Computed values

r²SCAN run on ordered TiZnIn0.5Ga0.5 [P-6m2] (remark: doubtful) finished: resistivity from phonons at 300 K (in the basal plane) = 48.10 μΩ cm, resistivity from phonons at 300 K (along c) = 37.35 μΩ cm, electron-phonon coupling constant λ = 0.105, electrons' mean free path at 300 K = 14.69 nm
r²SCAN run on MoNbV2C3 [R3m] finished: resistivity from phonons at 300 K (in the basal plane) = 49.58 μΩ cm, resistivity from phonons at 300 K (along c) = 95.82 μΩ cm, electron-phonon coupling constant λ = 0.510, electrons' mean free path at 300 K = 2.848 nm
r²SCAN run on Sc2N [P6_3mc] finished: resistivity from phonons at 300 K (in the basal plane) = 35.31 μΩ cm, resistivity from phonons at 300 K (along c) = 56.67 μΩ cm, electron-phonon coupling constant λ = 0.318, electrons' mean free path at 300 K = 4.322 nm
r²SCAN run on Mo2BGe [P63/mmc] finished: resistivity from phonons at 300 K (in the basal plane) = 33.58 μΩ cm, resistivity from phonons at 300 K (along c) = 25.45 μΩ cm, electron-phonon coupling constant λ = 0.689, electrons' mean free path at 300 K = 4.514 nm
r²SCAN run on ReTaSi [P-62m] (remark: doubtful) finished: resistivity from phonons at 300 K (in the basal plane) = 259.8 μΩ cm, resistivity from phonons at 300 K (along c) = 93.54 μΩ cm, electron-phonon coupling constant λ = 1.830, electrons' mean free path at 300 K = 1.503 nm [observed: ReTaSi (orthorhombic TiFeSi type, Ima2): electron–phonon coupling constant = 0.63 (ceramic, by McMillan's formula, specific heat and Tc)]
r²SCAN run on Ta3TiW4 [P4/mmm] finished: resistivity from phonons at 300 K (in the basal plane) = 12.55 μΩ cm, resistivity from phonons at 300 K (along c) = 17.71 μΩ cm, electron-phonon coupling constant λ = 0.685, electrons' mean free path at 300 K = 5.278 nm
r²SCAN run on Ga3MgCa2 [R-3m] finished: resistivity from phonons at 300 K (in the basal plane) = 14.05 μΩ cm, resistivity from phonons at 300 K (along c) = 23.77 μΩ cm, electron-phonon coupling constant λ = 0.523, electrons' mean free path at 300 K = 7.367 nm
r²SCAN run on Ba2SrAu [P4/mmm] finished: resistivity from phonons at 300 K (in the basal plane) = 37.93 μΩ cm, resistivity from phonons at 300 K (along c) = 36.26 μΩ cm, electron-phonon coupling constant λ = 0.251, electrons' mean free path at 300 K = 7.705 nm
r²SCAN run on SnRhSr [P4/nmm] finished: resistivity from phonons at 300 K (in the basal plane) = 33.63 μΩ cm, resistivity from phonons at 300 K (along c) = 42.91 μΩ cm, electron-phonon coupling constant λ = 0.326, electrons' mean free path at 300 K = 5.882 nm
r²SCAN run on HfTaC2 [R3m] finished: resistivity from phonons at 300 K (in the basal plane) = 43.11 μΩ cm, resistivity from phonons at 300 K (along c) = 109.3 μΩ cm, electron-phonon coupling constant λ = 0.865, electrons' mean free path at 300 K = 2.444 nm
r²SCAN run on SnRuCa [P4/nmm] (remark: doubtful) finished: resistivity from phonons at 300 K (in the basal plane) = 31.99 μΩ cm, resistivity from phonons at 300 K (along c) = 101.0 μΩ cm, electron-phonon coupling constant λ = 0.178, electrons' mean free path at 300 K = 11.96 nm
r²SCAN run on Cu3YCa2 [P4/mmm] finished: resistivity from phonons at 300 K (in the basal plane) = 16.44 μΩ cm, resistivity from phonons at 300 K (along c) = 35.19 μΩ cm, electron-phonon coupling constant λ = 0.388, electrons' mean free path at 300 K = 6.127 nm
r²SCAN run on AgCuAl6 [P4/mmm] finished: resistivity from phonons at 300 K (in the basal plane) = 6.376 μΩ cm, resistivity from phonons at 300 K (along c) = 5.653 μΩ cm, electron-phonon coupling constant λ = 0.499, electrons' mean free path at 300 K = 11.55 nm
r²SCAN run on Al2TiSi [I-4m2], using the ZrAl2Si cell parameters (remark: doubtful) finished: resistivity from phonons at 300 K (in the basal plane) = 48.71 μΩ cm, resistivity from phonons at 300 K (along c) = 115.1 μΩ cm, electron-phonon coupling constant λ = 0.230, electrons' mean free path at 300 K = 9.342 nm
r²SCAN run on MoTa2Si2 [P4/mbm] finished: resistivity from phonons at 300 K (in the basal plane) = 39.24 μΩ cm, resistivity from phonons at 300 K (along c) = 52.43 μΩ cm, electron-phonon coupling constant λ = 0.581, electrons' mean free path at 300 K = 3.725 nm
r²SCAN run on Ti4Pt [R-3m] finished: resistivity from phonons at 300 K (in the basal plane) = 51.63 μΩ cm, resistivity from phonons at 300 K (along c) = 81.02 μΩ cm, electron-phonon coupling constant λ = 0.668, electrons' mean free path at 300 K = 2.160 nm
GGA-PBEsol run on ScBC [P6_3/mmc] finished: resistivity from phonons at 300 K (in the basal plane) = 5.410 μΩ cm, resistivity from phonons at 300 K (along c) = 6.511 μΩ cm, electron-phonon coupling constant λ = 0.163, electrons' mean free path at 300 K = 33.77 nm
r²SCAN run on Ti5GaAl4 [P4/mmm] finished: resistivity from phonons at 300 K (in the basal plane) = 14.13 μΩ cm, resistivity from phonons at 300 K (along c) = 32.85 μΩ cm, electron-phonon coupling constant λ = 0.373, electrons' mean free path at 300 K = 5.941 nm
r²SCAN run on MoNbZrN3 [P6_322] finished: resistivity from phonons at 300 K (in the basal plane) = 69.74 μΩ cm, resistivity from phonons at 300 K (along c) = 74.20 μΩ cm, electron-phonon coupling constant λ = 0.740, electrons' mean free path at 300 K = 3.946 nm
r²SCAN run on Ir2LaB2C [I4/mmm] finished: resistivity from phonons at 300 K (in the basal plane) = 13.95 μΩ cm, resistivity from phonons at 300 K (along c) = 24.49 μΩ cm, electron-phonon coupling constant λ = 0.396, electrons' mean free path at 300 K = 8.937 nm
r²SCAN run on Pt [Fm-3m], +3% uniaxial strain along [001] finished: resistivity from phonons at 300 K (in the basal plane) = 10.71 μΩ cm, resistivity from phonons at 300 K (along c) = 10.42 μΩ cm, electron-phonon coupling constant λ = 0.722, electrons' mean free path at 300 K = 4.861 nm [observed: unstrained Pt (Fm-3m): resistivity = 9.83 μΩ cm (annealed), electron–phonon coupling constant = 0.6 (empirical, from tunnelling, Tc and specific heat); unstrained Pt (cubic, Fm-3m): resistivity = 10.5 μΩ cm (293 K)]
r²SCAN run on AgZrHfMg [P4mm] finished: resistivity from phonons at 300 K (in the basal plane) = 16.58 μΩ cm, resistivity from phonons at 300 K (along c) = 17.93 μΩ cm, electron-phonon coupling constant λ = 0.228, electrons' mean free path at 300 K = 12.73 nm
r²SCAN run on Ga2Cu4Zr3 [P-62m] finished: resistivity from phonons at 300 K (in the basal plane) = 73.59 μΩ cm, resistivity from phonons at 300 K (along c) = 29.07 μΩ cm, electron-phonon coupling constant λ = 0.332, electrons' mean free path at 300 K = 5.471 nm
r²SCAN run on Al8Cu2RhTi [P422] finished: resistivity from phonons at 300 K (in the basal plane) = 68.37 μΩ cm, resistivity from phonons at 300 K (along c) = 30.68 μΩ cm, electron-phonon coupling constant λ = 0.508, electrons' mean free path at 300 K = 4.405 nm
r²SCAN run on WMo [R3] finished: resistivity from phonons at 300 K (in the basal plane) = 16.58 μΩ cm, resistivity from phonons at 300 K (along c) = 16.52 μΩ cm, electron-phonon coupling constant λ = 0.303, electrons' mean free path at 300 K = 9.033 nm
r²SCAN run on Ti3BC3 [P4/mmm], using the Sc3BC3 cell parameters finished: resistivity from phonons at 300 K (in the basal plane) = 49.13 μΩ cm, resistivity from phonons at 300 K (along c) = 149.5 μΩ cm, electron-phonon coupling constant λ = 0.585, electrons' mean free path at 300 K = 4.858 nm
r²SCAN run on Zn2Pt2Si [P-3m1], using the Pt2Zn2Ge cell parameters finished: resistivity from phonons at 300 K (in the basal plane) = 12.70 μΩ cm, resistivity from phonons at 300 K (along c) = 24.28 μΩ cm, electron-phonon coupling constant λ = 0.515, electrons' mean free path at 300 K = 7.743 nm
r²SCAN run on InPd5Sb [P4/mmm] finished: resistivity from phonons at 300 K (in the basal plane) = 16.03 μΩ cm, resistivity from phonons at 300 K (along c) = 11.40 μΩ cm, electron-phonon coupling constant λ = 0.136, electrons' mean free path at 300 K = 24.90 nm
GGA-PBEsol run on Au2Cu [I4/mmm] finished: resistivity from phonons at 300 K (in the basal plane) = 3.125 μΩ cm, resistivity from phonons at 300 K (along c) = 3.281 μΩ cm, electron-phonon coupling constant λ = 0.185, electrons' mean free path at 300 K = 29.55 nm
GGA-PBEsol run on trigonal BaSi2 [P-3m1], -1.5% biaxial strain in the (0001) plane finished: resistivity from phonons at 300 K (in the basal plane) = 22.13 μΩ cm, resistivity from phonons at 300 K (along c) = 38.05 μΩ cm, electron-phonon coupling constant λ = 0.375, electrons' mean free path at 300 K = 8.620 nm
r²SCAN run on ZnNb2Zr2 [I4/mmm] finished: resistivity from phonons at 300 K (in the basal plane) = 37.53 μΩ cm, resistivity from phonons at 300 K (along c) = 102.1 μΩ cm, electron-phonon coupling constant λ = 0.996, electrons' mean free path at 300 K = 2.161 nm
GGA-PBEsol run on CuAl2-type In2Ag finished: resistivity from phonons at 300 K (in the basal plane) = 9.690 μΩ cm, resistivity from phonons at 300 K (along c) = 11.38 μΩ cm, electron-phonon coupling constant λ = 0.611, electrons' mean free path at 300 K = 9.989 nm